Calculated properties

Crystal; Space group; Functional; Volume [Å³ per atom]; experiment
β-scandium iodate; P6_3, #173; BEEF-vdW; 17.5; Sc(IO3)3 (R-3): volume = 14.67 Å³/atom (diffraction)
eta-MoC; P63/mmc; DFT (r2SCAN); 10.3; -
orthorhombic osmium diboride; Pmmn, #59; DFT (r2SCAN); 9.2; volume = 9.18 Å³/atom (diffraction)
BeMnF4; I-42m; r²SCAN+U; 10.4; -
GaRhO3; R3m, #160; DFT (r2SCAN); 10.4; -
Ba2H3Br; P-3m1, #164; DFT (r2SCAN); 21.9; volume = 21.56 Å³/atom (diffraction)
HfZnP2; P3m1, #156; DFT (r2SCAN); 19.4; -
NaBa2BiO; P4/mmm, #123; r²SCAN+rVV10; 28.9; -
Cu3SbSe4; I-42m, #121; hybrid DFT (HSE06); 22.9; volume = 22.59 Å³/atom (diffraction)
SrIn4; I4/mmm, #139; DFT-PBEsol; 28.4; -
Zr3Nb4Zn; P4/mmm, #123; DFT (r2SCAN); 19.4; -
InAsTe3; R3m, #160; r²SCAN+rVV10; 29.7; -